Calculated properties

When Ge3Si3N8 in P-6 (ε_biax = +0.5% in the (0001) plane) is calculated with PBE, the elastic strain energy is 0.748 meV/atom and the direction-averaged in-plane stress σip (positive for tension) is 2.248 GPa.

When VSn3S8 in R-3m is calculated with PET-OMat-S (machine-learned potential) (remark: without LO-TO splitting), the top zone-centre optical mode is 308 1/cm.

We ran PET-OMat-S (machine-learned potential) on Mg6As3Bi in R-3m (ε_biax = +1.5% in the (0001) plane) and found that its elastic strain energy is 1.934 meV/atom and its direction-averaged in-plane stress σip (positive for tension) is 0.904 GPa.

We ran PBE on NaLi2H3 in P-3m1 (-1% [11-20] uniaxial strain) and found that its theoretical band gap is 3.8 eV.

When Sn2Ge2STe3 in Cm is calculated with PBE, the minimum first-shell coordination distance d_min of Sn is 2.761 Å and the longest Sn bond length in the first coordination shell is 3.346 Å.

When Hg2SeTe in P-4m2 (-3% [001] uniaxial strain) is calculated with Stillinger-Weber (force field), the atomic volume is 31 Å^3/atom.

We ran GFN1-xTB (tight binding) on Mo6AgS8 in R-3 (+0.75% [1-100] uniaxial strain) (remark: doubtful: the cells may differ in a second way, such as a distortion that only some of them made, so their differences needn't come from the stated change) and found that its atomic volume is 19 Å^3/atom.

When ZnB4Sn in Pmmm (8 GPa) is calculated with PBEsol, the lattice constant a is 3.056 Å, the lattice parameter b is 3.653 Å, the lattice parameter c is 5.305 Å, the theoretical density is 6.373 g/cc, the average nearest-neighbor distance is 2.004 Å and the minimum first-shell coordination distance d_min of Sn is 2.552 Å.

When MgNi2P in Pnma (+1% uniaxial strain along [001]) is calculated with PET-MAD-S 1.6 (machine-learned potential), the atomic volume is 13 Å^3/atom.

When In6AlAs7 in I-4m2 is calculated with PET-OMAD-S (machine-learned potential), the atomic volume is 27 Å^3/atom.

We ran rev-vdW-DF2 on CoCu in Cmmm and found that its density of states N(E) averaged over approximately EF ± 0.2 eV is 1.052 states/eV per atom, its mean Fermi speed is 3.093 10⁵ m/s, its spin polarisation near the Fermi level is -68.27 % and its maximum local spin moment is 1.622 Bohr magnetons.

When SnGeSi2O8 in Pmmm is calculated with PBE, the incompressibility is 220 GPa.

When WSTe in R3m (+1.5% [0001]/[1-100] shear strain) is calculated with PBE0@PBE, the theoretical band gap is 1.5 eV.

We ran GW (G0W0@PBE) on TiGeSi2O8 in P3m1 (20 GPa) and found that its theoretical band gap is 7.0 eV.

When AgMnF4 in P-43m is calculated with revPBE, the maximum local spin moment is 3.765 Bohr magnetons.

When SnSi5C4Ge2 in P3m1 is calculated with PBE (remark: doubtful: it includes the strain energy of another functional's geometry), the formation energy is 0.4 eV atom⁻¹.

We ran r2SCAN on high-temperature clinopyroxene LiCrSi2O6 (alternating spin-up and spin-down (001) planes) and found that its theoretical direct gap Eg,dir is 3.298 eV.

We ran PBEsol on diamond (carbon) and found that its incompressibility is 435 GPa. In the lab, it shows a bulk modulus of 442 GPa (diamond, isothermal).

When AlBiFe2O6 in R3 is calculated with MACE-MPA-0 (machine-learned potential), the c44 is 54.72 GPa.

We ran PBEsol on Co6Pd in P-3m1 (ε_biax = +0.75% in the (0001) plane) and found that its maximum local spin moment is 1.727 Bohr magnetons, its elastic strain energy is 1.822 meV/atom and its direction-averaged in-plane stress σip (positive for tension) is 3.429 GPa.

We ran PBE on CdMnAsCl in R3m (ε_biax = +1% in the (10-10) plane) (remark: not the ground state) and found that its theoretical band gap is 0.0 eV.

We ran PBE on an atomically thin sheet of SnZnTe2 (biaxially strained in plane by -1.5%) (remark: doubtful) and found that its electron affinity (EA) is 4.6 eV.

We ran MACE-MPA-0+D3(BJ) (machine-learned potential) on BiSb3Se3Te3 in R3m (ε_biax = +2.4% in the (001) plane) and found that its atomic volume is 30 Å^3/atom.

When α-quartz silicon(IV) oxide in P3_221 (6 GPa) is calculated with r2SCAN, the atomic volume is 11 Å^3/atom. Experimentally, SiO2 (P3221) at ambient pressure has a volume of 12.57 Å³/atom (diffraction).

When rock salt stannous sulfide in Fm-3m (in the SnSe lattice) is calculated with PBE, the Hill-averaged shear modulus GH is 25.25 GPa, the VRH-averaged elastic modulus E is 60.77 GPa, the c11 is 78.82 GPa, the c12 is 11.82 GPa, the c44 is 20.87 GPa and the νH is 0.203. Measurements on unstrained SnS (Pnma) find a shear modulus of 14.5 GPa (ultrasonic pulse echo), a Young's modulus of 39.6 GPa (ultrasonic pulse echo) and a Poisson's ratio of 0.251 (polycrystal, 97% dense, ultrasonic longitudinal and transverse speeds).

When Zr2SiPb in Pmn2_1 (-1% [010] uniaxial strain) is calculated with MACE-MPA-0 (machine-learned potential), the atomic volume is 21 Å^3/atom.

When AlSb (aluminium antimonide) is calculated with r2SCAN+rVV10, the theoretical band gap is 1.4 eV. When AlSb (F-43m) is measured, the band gap is 1.6 eV (sphalerite, 298 K).

When Mg2Zn3S5 in R3m is calculated with PBE, the hole conductivity effective mass (directional harmonic mean) is 0.522 m₀.

We ran PBE on CoNi3B2 in Fmm2 (ε_biax = +1.5% in the (001) plane) and found that its density of states N(E) averaged over approximately EF ± 0.2 eV is 0.711 states/eV per atom, its spin polarisation near the Fermi level is -15.92 %, its maximum local spin moment is 0.781 Bohr magnetons, its elastic strain energy is 5.141 meV/atom and its direction-averaged in-plane stress σip (positive for tension) is 6.311 GPa.

When LaAl2 (lanthanum dialuminide) in P6/mmm is calculated with r2SCAN (remark: without LO-TO splitting), the top zone-centre optical mode is 336 1/cm.

When Hf3Ir in P6_3/mmc (5 GPa) is calculated with rSCAN, the density of states N(E) averaged over approximately EF ± 0.2 eV is 0.997 states/eV per atom.

When ZnSe (zinc monoselenide) is calculated with PBEsol+D3(BJ), the Debye temperature from elastic constants is 244.0 K. Experimentally, it has a Debye temperature of 271 K (calorimetric, extrapolated to 0 K).